DFT results

Lu$_2$O$_3$ (space group #63), -2% equibiaxial strain in (010) by DFT (PBEsol) → average volume per atom 12 Å^3/atom; vs lab value: unstrained Lu2O3 (I213): volume = 13.94 Å³/atom (diffraction)
chalcopyrite-type CuPN$_2$, -0.8% equibiaxial strain in (100) by vdW-DF-cx → average volume per atom 10 Å^3/atom
TlNa$_2$AgO$_2$ (space group #139) by HSE06 hybrid DFT → N(E) within ~0.2 eV of E$_F$ 0.025 states/eV per atom
brookite TiO$_2$, +0.75% equibiaxial strain in (001) by GFN1-xTB (tight binding) (remark: doubtful) → electron effective mass 2.84 m₀; vs lab value: unstrained TiO2 (anatase, I41/amd): electron mass = 1 m_e (smallest effective mass, slightly oxygen-deficient)
Cd$_3$Be$_2$S$_5$ (space group #44) by DFT-LDA → hole effective mass (harmonic mean over directions) 0.421 m₀
Si$_2$C$_3$ (space group #74), +1.6% equibiaxial strain in (010) by r²SCAN+D3(BJ)-ATM → computed energy band gap 0.0 eV
Ce$_2$CuO$_4$ (space group #139) by DFT-LDA (remark: doubtful: it includes the strain energy of another functional's geometry) → ΔH$_f$ -3.0 eV atom⁻¹
Ru3Mo4 (space group I4/mmm) by DFT (PBEsol) → average volume per atom 15 Å^3/atom
Li$_4$Pb$_2$S$_5$O (space group #8) by r2SCAN meta-GGA → hole effective mass (harmonic mean over directions) 1.336 m₀
CSe$_2$ (space group #60) by DFT-LDA → average volume per atom 25 Å^3/atom
Mo$_3$VSe$_3$Te$_5$ (space group #156) by r²SCAN+rVV10 → ΔH$_f$ -0.5 eV atom⁻¹
MoCr$_2$C (space group #63) by r2SCAN meta-GGA → average volume per atom 10 Å^3/atom
SrFeAlSe$_4$ (space group #125) by HSE06 hybrid DFT → magnetic moment 0.7 μ_B/atom
CaLaPt2Si4 (space group Amm2), on the lattice of CaLaNi2Si4 by r2SCAN meta-GGA → computed energy band gap 0.0 eV
A15 V3Au (space group Pm-3n), +2% uniaxial strain along [110], other dimensions held by r2SCAN meta-GGA → N(E) within ~0.2 eV of E$_F$ 1.605 states/eV per atom, applied uniaxial stress (σ > 0 for tension) 5.842 GPa
Al3In2N5 (space group Immm) by r2SCAN meta-GGA → ΔH$_f$ -0.6 eV atom⁻¹
Hg$_3$ZnS$_4$ (space group #38), in the unit cell of Hg$_3$ZnSe$_4$ by Stillinger-Weber (force field) → bulk modulus 50 GPa
C$_8$H$_4$Cr$_2$O$_8$P$_2$ (space group #64) by r²SCAN+rVV10 (remark: doubtful) → hole effective mass (harmonic mean over directions) 5.276 m₀
Sr2WAgO6 (space group C2/m) by AM05 → N(E) within ~0.2 eV of E$_F$ 0.315 states/eV per atom
C$_2$H$_7$N$_3$Se$_2$ (space group #2) by r²SCAN+D3(BJ) → average volume per atom 10 Å^3/atom
Fe2In (space group P-3m1), on the lattice of Fe2Al by DFT (PBEsol) → magnetic moment 1.4 μ_B/atom
Au$_4$Ni (space group #139) by MACE-MPA-0 (machine-learned potential) (remark: without LO-TO splitting) → ω$_{max}$(Γ) 181 cm^-1
La$_2$CoCuGe$_2$ (space group #187) by PET-OMat-S (machine-learned potential) → Voigt–Reuss–Hill shear modulus 25.44 GPa, modulus of elasticity (Hill average) 68.83 GPa, second-order elastic constant C$_{11}$ 122.3 GPa, second-order elastic constant C$_{12}$ 82.15 GPa, second-order elastic constant C$_{13}$ 54.17 GPa, second-order elastic constant C$_{33}$ 94.28 GPa
Zr2GeAsTe2 (space group P-4m2) by rev-vdW-DF2 (remark: without LO-TO splitting) → ω$_{max}$(Γ) 235 cm^-1
ZrW$_3$ (space group #71) by r2SCAN meta-GGA → average volume per atom 17 Å^3/atom
Co$_2$NiIn (space group #123) by r2SCAN meta-GGA → average volume per atom 13 Å^3/atom
Ca$_2$CuFeO$_3$Se (space group #129) by DFT (PBEsol) → average volume per atom 14 Å^3/atom
Cr4AuGeC2 (space group P-6m2) by r2SCAN meta-GGA → ΔH$_f$ 0.1 eV atom⁻¹
Ga$_2$TeSe (space group #156) by rev-vdW-DF2 → second-order elastic constant C$_{33}$ 30.45 GPa, second-order elastic constant C$_{44}$ 10.23 GPa, ν (Hill average) 0.237
Fe$_3$Pt$_2$PdNi$_6$ (space group #25), under an applied pressure of 10 GPa by DFT-LDA → magnetic moment 1.1 μ_B/atom
Pu$_4$As$_3$P (space group #221), (001)-plane biaxial strain: +1.5%, cell clamped out of plane by r2SCAN meta-GGA (remark: doubtful: the cells may be in different spin or electronic states, so their differences needn't come from the stated change) → magnetic moment 2.5 μ_B/atom
L12 FePt3 (space group Pm-3m), +1.6% biaxial strain in the (001) plane, other dimensions held by DFT-LDA (remark: not the ground state) → average in-plane normal stress (+ tensile, − compressive) 8.608 GPa